Compound	Space group	Case	Theory	Remark	Result	experiment
Fe₅Co₂Ni	I4/mmm	-	r²SCAN	-	electronic DOS in a window of about ±0.4 eV centered on the Fermi energy 0.595 states/eV per atom; spin polarisation of the electronic states near the Fermi level -53.80 %; largest single-site spin moment (m_max) 2.933 μ_B	-
Nb₁₄PtSn	Cmmm	-	r²SCAN	-	electronic DOS in a window of about ±0.4 eV centered on the Fermi energy 0.956 states/eV per atom	-
Y₃Sn₇	Cmmm	neutral tin-site vacancy (V_{Sn}) (site 3 of 4), 30-atom supercell	r²SCAN	-	electronic DOS in a window of about ±0.4 eV centered on the Fermi energy 0.373 states/eV per atom	-
Sr₂Zn₃Ga₄Ge	P4̄m2	neutral strontium on the zinc site (Sr_{Zn}) (4-fold site), 30-atom supercell	HSE	-	electronic DOS in a window of about ±0.4 eV centered on the Fermi energy 0.252 states/eV per atom	-
A15 Ta₃Au	-	lutetium at the gold position (Lu_{Au}), 1/8 substitution	r2SCAN+SOC	-	electronic DOS in a window of about ±0.4 eV centered on the Fermi energy 0.981 states/eV per atom	-
BaPt₂As₂	I4/mmm	neutral platinum-site vacancy (V_{Pt}) (4-fold site), 30-atom supercell	HSE12	-	electronic DOS in a window of about ±0.4 eV centered on the Fermi energy 0.245 states/eV per atom	-
PdIn	C2/m	-	r²SCAN	-	electronic DOS in a window of about ±0.4 eV centered on the Fermi energy 0.353 states/eV per atom	-
BaLaPd2As2	P-3m1	neutral Pd vacancy, 24-atom cell	HSE	-	electronic DOS in a window of about ±0.4 eV centered on the Fermi energy 0.265 states/eV per atom	-
Ta₄Al₅	I4/mmm	lead at the aluminum position (Pb_{Al}) (next to 8 Al and 4 Ta), 1/15 substitution	r²SCAN	-	electronic DOS in a window of about ±0.4 eV centered on the Fermi energy 0.416 states/eV per atom	-
YZnGa₂	P4/mmm	neutral zinc-site vacancy (V_{Zn}), 32-atom supercell	GGA-PBEsol	-	electronic DOS in a window of about ±0.4 eV centered on the Fermi energy 0.389 states/eV per atom	-
ordered Ge₂.₅Si₄.₅C	Pmm2	neutral germanium-site vacancy (V_{Ge}) (next to 2 C and 2 Si), 32-atom supercell	LDA	-	electronic DOS in a window of about ±0.4 eV centered on the Fermi energy 0.135 states/eV per atom	-
WIr₂In	P4/mmm	-	HSE	-	electronic DOS in a window of about ±0.4 eV centered on the Fermi energy 0.372 states/eV per atom	-
Zr3C2O	C2/m	N substituting for O, 1 in 6	GGA-PBEsol	-	electronic DOS in a window of about ±0.4 eV centered on the Fermi energy 0.258 states/eV per atom	-
L12 Fe₃Ge	-	-	r²SCAN	-	electronic DOS in a window of about ±0.4 eV centered on the Fermi energy 0.495 states/eV per atom; spin polarisation of the electronic states near the Fermi level 2.63 %; largest single-site spin moment (m_max) 2.749 μ_B	ordered moment 2.2 μB (for Fe, magnetization and Mossbauer spectroscopy)
Ti₄TaV₃Si₈	Pmm2	-	rev-vdW-DF2	-	electronic DOS in a window of about ±0.4 eV centered on the Fermi energy 0.621 states/eV per atom	-
ScHf₃N₂	P3̄m1	neutral interstitial nitrogen (Nᵢ), 36-atom supercell	r2SCAN+D3(BJ)	-	electronic DOS in a window of about ±0.4 eV centered on the Fermi energy 0.547 states/eV per atom	-
Sc₄Pb₅Ge₃	Cm	-	BLYP	-	electronic DOS in a window of about ±0.4 eV centered on the Fermi energy 0.556 states/eV per atom	-
CaAg₂In₅	Immm	copper at the silver position (Cu_{Ag}), 1/6 substitution	HSE	-	electronic DOS in a window of about ±0.4 eV centered on the Fermi energy 0.271 states/eV per atom	-
Ba₃ScTa₂O₉	P3̄m1	neutral barium on the tantalum site (Ba_{Ta}), 30-atom supercell	r²SCAN	-	electronic DOS in a window of about ±0.4 eV centered on the Fermi energy 0.225 states/eV per atom	-
Nb₄ZnC₂P	P6̄m2	gallium at the zinc position (Ga_{Zn}), 1/4 substitution	optB88-vdW	-	electronic DOS in a window of about ±0.4 eV centered on the Fermi energy 0.357 states/eV per atom	-
Ni₅AsTeSe	Cmcm	-	GAM	-	electronic DOS in a window of about ±0.4 eV centered on the Fermi energy 0.729 states/eV per atom	-
ordered Hf₀.₅Ti₀.₅CuGe₂	P4mm	zirconium at the titanium position (Zr_{Ti}), 1/4 substitution	HSE	-	electronic DOS in a window of about ±0.4 eV centered on the Fermi energy 0.336 states/eV per atom	-
Fe₂CoPt₃	P4/mmm	-	HISS	doubtful: it relaxed to a cell whose proportions differ from the given one's by over 8%	electronic DOS in a window of about ±0.4 eV centered on the Fermi energy 0.276 states/eV per atom; spin polarisation of the electronic states near the Fermi level -31.31 %; largest single-site spin moment (m_max) 3.550 μ_B	-
Mg₈YZn₄	C2/m	-	r2SCAN-L	-	electronic DOS in a window of about ±0.4 eV centered on the Fermi energy 0.340 states/eV per atom	-
La₂CoAl₈	P4/mmm	neutral aluminum on the lanthanum site (Al_{La}), 33-atom supercell	GGA-PBEsol	-	electronic DOS in a window of about ±0.4 eV centered on the Fermi energy 0.402 states/eV per atom	-
Ti₃AlCN MAX phase	P3̄m1	neutral titanium on the aluminum site (Ti_{Al}), 48-atom supercell	r²SCAN	-	electronic DOS in a window of about ±0.4 eV centered on the Fermi energy 0.444 states/eV per atom	-
KCd4As3	R-3m	-	r²SCAN	-	electronic DOS in a window of about ±0.4 eV centered on the Fermi energy 0.061 states/eV per atom	-
In₅Al	Fmmm	germanium at the aluminum position (Ge_{Al}), 1/4 substitution	HSE	-	electronic DOS in a window of about ±0.4 eV centered on the Fermi energy 0.394 states/eV per atom	-
La₂TaIr₃Si₄	P4̄m2	tungsten at the tantalum position (W_{Ta}), 1/4 substitution	HISS	-	electronic DOS in a window of about ±0.4 eV centered on the Fermi energy 0.447 states/eV per atom	-
LaY₃Te₄	Cmmm	neutral lanthanum-site vacancy (V_{La}), 32-atom supercell	GGA-PBEsol	-	electronic DOS in a window of about ±0.4 eV centered on the Fermi energy 0.552 states/eV per atom	-
NbMoCr₂C₂	P4mm	-	HISS	-	electronic DOS in a window of about ±0.4 eV centered on the Fermi energy 0.443 states/eV per atom	-
Ir	I4/mmm	rhenium at a substitutional site (Re_{Ir}), 1/36 substitution	rev-vdW-DF2	-	electronic DOS in a window of about ±0.4 eV centered on the Fermi energy 0.919 states/eV per atom	-